DFT results

With PBE, we obtain for rutile ferrous fluoride (space group P42/mnm) an a-axis length of 4.726 Å, a c of 3.364 Å, a density of 4.147 g/cm³ and an average nearest-neighbor distance of 2.004 Å. Experiment gives it a = 4.68, c = 3.28 Å (rutile type) and a density of 4.28 g/cm³ (rutile). With GFN1-xTB (tight binding), we obtain for ordered Sn0.25Si0.75 (space group P-4m2) (in the unit cell of GeSi3) a C11 of 154.8 GPa, a C12 of 80.38 GPa, a C13 of 99.86 GPa, a C33 of 141.4 GPa and a C44 of -19.96 GPa. With PBEsol, we obtain for Pb2ZrGeO6 (space group Amm2) an a-axis length of 7.605 Å, a b-axis length of 5.860 Å, a c of 6.049 Å, a density of 8.307 g/cm³, an average nearest-neighbor distance of 1.988 Å and a minimum first-shell distance around Pb of 2.422 Å. Calculations on ordered Cs0.5Li0.5TaO3 (space group P4/mmm) with PBEsol yield a minimum optical phonon frequency ω_min at the Γ point (imaginary modes negative) of -209.8 cm⁻¹. With PBE, we obtain for ordered W0.5Mo0.5SSe (space group P3m1) a calculated direct gap Eg,dir of 1.457 eV. Measurements on W0.5Mo0.5SSe (alloy, P63/mmc) find an optical gap of 1.74 eV (nanostructure, UV-Vis absorbance). Calculations on MnBi2Se4 (space group C2/m) with PET-OMat-S (machine-learned potential) yield a volume of 27.6 A^3/atom. With PBEsol, we obtain for cubic perovskite potassium bismuthate a B0 of 95 GPa. Calculations on SiZrN2 (space group P4/mmm) with r2SCAN (remark: without LO-TO splitting) yield a highest Γ-point phonon frequency of 522 cm⁻¹. With PBEsol, we obtain for ordered Sn0.5Ge0.5S (space group Pm) a mean bond length between the S site and its 6 nearest neighbours of 2.863 Å. With PBE, we obtain for MoVS4 (space group P-3m1) a magnetic moment of 0.14 Bohr magnetons per atom. With PBEsol, we obtain for antifluorite diiridium phosphide a B0 of 308 GPa. Experimentally, Ir2P (Fm-3m) has a bulk modulus of 306 GPa (cubic anti-fluorite (CaF2-type), 300 K, synchrotron powder XRD in diamond anvil cell). Calculations on CoNiSi4 (space group P4/mmm) with PBE yield an a-axis length of 3.821 Å, a c of 5.374 Å, a density of 4.867 g/cm³, an average nearest-neighbor distance of 2.328 Å, a minimum first-shell distance around Co of 2.323 Å and a longest Co–X distance (X = first-shell neighbor) of 2.323 Å. With r2SCAN, we obtain for SnAl2 (space group Pnnm) a volume of 23.7 A^3/atom. Calculations on ditungsten nitride (space group R-3m) with r2SCAN yield an E_f of -0.13 eV/atom. In the lab, W2N (Fm-3m) shows a formation enthalpy of -17 kcal/mol (298 K). With r2SCAN, we obtain for BaSrHfPbO6 (space group F-43m) an E_f of -2.75 eV/atom. Calculations on Hf3Zr2N5 (space group R-3m) with WC (remark: doubtful: it includes the strain energy of another functional's geometry) yield an E_f of -2.16 eV/atom. With PBEsol, we obtain for In2AlP2As (space group Cm) a minimum first-shell distance around Al of 2.360 Å and a longest Al–X distance (X = first-shell neighbor) of 2.453 Å. With PBEsol, we obtain for NiCuAl (space group F-43m) (in the unit cell of RuCuAl) a magnetic moment of 0.00 Bohr magnetons per atom. Calculations on HfZrNbN3 (space group Imm2) (+2% [100] uniaxial strain) with PBEsol yield an electronic DOS in a window of about ±0.2 eV centered on the Fermi energy of 0.315 states/eV per atom, an energy relative to the unstrained structure of 5.024 meV atom⁻¹ and a σ (uniaxial, tension positive) of 7.437 GPa. With PBEsol, we obtain for wurtzite boron phosphide (space group P63mc) a calculated VBM–CBM gap of 0.82 eV. As measured, BP (adamantine, F-43m) has a band gap of 2.0 eV (300 K). With LDA, we obtain for Ba3ZrTi2O9 (space group Amm2) (under biaxial strain of +1% in the (001) plane) a hole effective mass mh* harmonically averaged over directions of 1.341 m0. Calculations on wurtzite silicon carbide (initial structure: wurtzite) with LDA (remark: doubtful: it includes the strain energy of another functional's geometry) yield an energy per atom referenced to form 1 in space group P63mc of 3.47 meV atom⁻¹. Calculations on hexagonal close-packed aluminum with LDA yield a volume of 16.0 A^3/atom. As measured, Al (Fm-3m) has a volume of 16.41 Å³/atom (diffraction). With PBEsol, we obtain for Sr3GaNbO7 (space group I4mm) a volume of 13.4 A^3/atom.